DFT results

Q: What does DFT (PBEsol) give for Li7Mn4CoO12 in C2 (remark: not the ground state)?
A: The volume is 8 Å³ per atom.

Task: estimate the DFT (PBE) result for Sn2ZnO3 in Immm.
Answer: density of states within about 0.2 eV of the Fermi level 0.131 states/eV per atom

Task: estimate the DFT (PBE) result for LaPtAl3 in I4mm.
Answer: volume 21 Å³ per atom

Q: What does DFT (PBE) give for Zr2NbN3 in P-3m1 (+3.6% biaxial strain in the (11-20) plane)?
A: The density of states within about 0.2 eV of the Fermi level is 0.407 states/eV per atom, the energy relative to the unstrained cell is 43.35 meV/atom and the mean in-plane stress, positive in tension is 15.89 GPa.

Task: estimate the optB88-vdW result for AlB3N4 in Imm2.
Answer: calculated smallest direct gap 2.684 eV

Q: What does DFT (PBE) give for a sheet of PdTaNbSe6?
A: The work function is 5.1 eV.

Q: What does rVV10 give for WP (tungsten phosphide) in P-6m2 (+1% uniaxial strain along [11-20])?
A: The density of states within about 0.2 eV of the Fermi level is 0.427 states/eV per atom, the mean Fermi velocity is 6.211 10⁵ m/s, the energy relative to the unstrained cell is 1.212 meV/atom and the uniaxial stress, positive in tension is 2.615 GPa.

Q: What does DFT-LDA give for GeBi2Sb2Te7 in P3m1 (-1% biaxial strain in the (0001) plane) (remark: doubtful: the gap is so narrow that the bands may be inverted)?
A: The electron effective mass is 0.11 electron masses.

When CuInS2 (I-42d) is measured, the electron mass is 0.16 m_e.
Task: estimate the DFT (PBE) result for CuInS2 (copper indium sulfide) in P6_3/mmc.
Answer: electron effective mass 0.20 electron masses

Task: estimate the DFT-LDA result for cubic perovskite calcium zirconium oxide.
Answer: electron effective mass 0.49 electron masses

Measurements on CsCu2Br3 (Cmcm) find a volume of 29.52 Å³/atom (diffraction).
Q: What does PET-OMat-S (machine-learned potential) give for CsCu2Br3 in Cmcm?
A: The volume is 31 Å³ per atom.

Q: What does MACE-MPA-0+D3(BJ) (machine-learned potential) give for BaCaZr2O6 in I-42m (remark: without LO-TO splitting)?
A: The highest zone-center phonon is 762 cm⁻¹.

Q: What does DFT (PBE) give for Ta3N5 in Cmcm (+1.6% biaxial strain in the (001) plane)?
A: The electron effective mass is 0.45 electron masses.

Task: estimate the SCAN result for CuZr in R-3m (remark: doubtful: it includes the strain energy of another functional's geometry).
Answer: formation energy 0.2 eV per atom

Q: What does RPBE give for GeSiO4 in Cmmm (+1% biaxial strain in the (100) plane)?
A: The energy relative to the unstrained cell is 3.341 meV/atom and the mean in-plane stress, positive in tension is 5.822 GPa.

Q: What does DFT (r2SCAN) give for HfTiNb2C2N2 in P3m1 (+2% uniaxial strain along [11-20], other dimensions held)?
A: The density of states within about 0.2 eV of the Fermi level is 0.198 states/eV per atom, the energy relative to the unstrained cell is 6.984 meV/atom and the uniaxial stress, positive in tension is 10.36 GPa.